- cubic Ag₂O(111), 10.9 Å film: WC computed minimum direct band gap 0.402 eV; vs measured: bulk Ag2O (Pn-3m): band gap = 1.2 eV (approximate value)
- InCl in Cmcm, orthorhombic: HSE06@PBE computed minimum direct band gap 1.800 eV
- InGaS₂ in R3m, rhombohedral: DFT (LDA) computed minimum direct band gap 0.830 eV
- vacancy-ordered double perovskite Rb₂SnBr₆(111) in Fm-3m, cubic, 19.1 Å film: DFT (LDA) computed minimum direct band gap 0.738 eV
- Pb₂TiSnO₆ in Amm2, orthorhombic: DFT (PBE) computed minimum direct band gap 2.046 eV
- 1T-SnSe₂ in P-3m1, trigonal, isolated sheet, 2 layers: hybrid DFT (HSE06) computed minimum direct band gap 1.595 eV; vs measured: bulk SnSe2 (CdI2 type (C6), P-3m1): smallest direct gap = 1.62 eV (direct transition, optical absorption)
- α-MgCl2 in R-3m, sheet, 3 layers: HSE06@PBE computed minimum direct band gap 7.214 eV; vs measured: bulk MgCl2 (R-3m): band gap = 9.2 eV
- Sr₄MgZnN₄ in Cmmm, orthorhombic: HSE06@PBE computed minimum direct band gap 1.045 eV
- Cd₃SSe₂(100) in I-4m2, tetragonal, 8.6 Å film: revPBE computed minimum direct band gap 1.567 eV
- ZrSSe in R3m: r²SCAN+rVV10 computed minimum direct band gap 1.239 eV
- Al₃GaP₄(010) in Cm, monoclinic, 9.6 Å film: PBE0@PBE computed minimum direct band gap 3.305 eV
- GaAs, film, in (110) orientation,, about 10 Å thick, with Sb for the outermost As: HSE06@PBE computed minimum direct band gap 1.384 eV
- Li₄CaMgSi₂(11-20) in R3m, rhombohedral, 6.7 Å film: DFT (PBE) computed minimum direct band gap 0.182 eV
- BaLi₂GeS₄(100) in I-42m, tetragonal, 10.0 Å film: DFT (r2SCAN) computed minimum direct band gap 2.712 eV; vs measured: bulk BaLi2GeS4 (I-42m): band gap = 3.66 eV (powder)
- α-LiAlO2 in R-3m, (11-20) surface, 11.2 Å film: PBE+D3(BJ) computed minimum direct band gap 3.682 eV
- NaSnP in P63mc, (11-20) surface, 3.9 Å film: DFT (r2SCAN) computed minimum direct band gap 0.995 eV